Simulation summary

1. Cs6I5 (C2/m): hybrid DFT (HSE06) calculated band gap 0.58 eV
2. tungsten dioxide (I41md): DFT (r2SCAN) calculated band gap 0.00 eV
3. AgCdCuSiTe4 (I-4): GW (G₀W₀@r2SCAN) calculated band gap 1.23 eV
4. LiO6OsSr2 (Fm-3m): hybrid DFT (HSE06) calculated band gap 0.86 eV
5. trivanadium heptoxide (P21): hybrid DFT (HSE06) calculated band gap 1.72 eV
6. LaCuOS (P4/nmm), on the r2SCAN structure: G₀W₀@PBE calculated band gap 3.04 eV; vs experiment: band gap = 3.1 eV
7. CNiO5 (P1): hybrid DFT (HSE06) calculated band gap 3.34 eV
8. O6PdRhSr2 (C2/m): hybrid DFT (HSE06) calculated band gap 0.10 eV
9. Ag2BeSe4Sn (I-4): GW (G₀W₀@r2SCAN) calculated band gap 1.66 eV
10. copper cadmium germanium sulfide (I-42m): GW (G₀W₀@r2SCAN) calculated band gap 1.55 eV; vs experiment: Cu2CdGeS4 (wurtz-stannite, Pmn21): band gap = 2.0 eV (300 K, average or recommended value)
11. AlBiHf2Pd2 (I-42d): GW (G₀W₀@r2SCAN) calculated band gap 0.51 eV
12. FSbSrTe2 (P4/nmm): r2SCAN+rVV10 calculated band gap 0.10 eV
13. cobalt diphosphide (P21/c), r2SCAN-optimized structure: G₀W₀@PBE calculated band gap 0.71 eV; vs experiment: band gap = 0.34 eV (powder, temperature dependence of resistivity)
14. Fr2BiF6 (P-3m1): hybrid DFT (HSE06) calculated band gap 1.46 eV
15. lanthanum oxytelluride (I4/mmm): GW (G₀W₀@r2SCAN) calculated band gap 3.25 eV
16. Li2PaSnSe4 (P2/m): DFT (r2SCAN) calculated band gap 0.69 eV